Calculated properties

Measurements on Os2Si3 (Pbcn) find a volume of 13.74 Å³/atom (diffraction). At the GGA-PBEsol level, orthorhombic osmium sesquisilicide in No. 60 shows a mean atomic volume of 14 Å^3/atom.
Experimentally, Dy2O3 (Ia-3) has a volume of 15.01 Å³/atom (diffraction). According to BEEF-vdW, Dy2O3 in Ia-3 has a mean atomic volume of 15 Å^3/atom.
In experiments on Ca3Ga3TaSi2O14 (P321), the volume is 12.35 Å³/atom (diffraction). According to r²SCAN+rVV10, trigonal CTGS in No. 150 has a mean atomic volume of 12 Å^3/atom.
Measurements on TiAg2Cs2S4 (P42/mcm) find a volume of 27.35 Å³/atom (153 K, diffraction). According to BEEF-vdW, tetragonal TiAg2Cs2S4 in No. 132 has a mean atomic volume of 30 Å^3/atom.
As measured, LiNbO3 (R3c) has a volume of 10.63 Å³/atom (293 K, diffraction). According to vdW-DF-cx, ferroelectric lithium niobate has a mean atomic volume of 11 Å^3/atom.
Measurements on K2Cd(CN)4 (Fd-3m) find a volume of 24.06 Å³/atom (diffraction). According to LAK, cyanospinel potassium tetracyanocadmate has a mean atomic volume of 24 Å^3/atom.
In the lab, Mo3Si (Pm-3n) shows a volume of 14.61 Å³/atom (diffraction). According to PBE0, Cr3Si-type trimolybdenum silicide has a mean atomic volume of 14 Å^3/atom.
As measured, NaAsSe2 (Pbca) has a volume of 26.13 Å³/atom (diffraction). At the revPBE level, delta-NaAsSe2 shows a mean atomic volume of 31 Å^3/atom.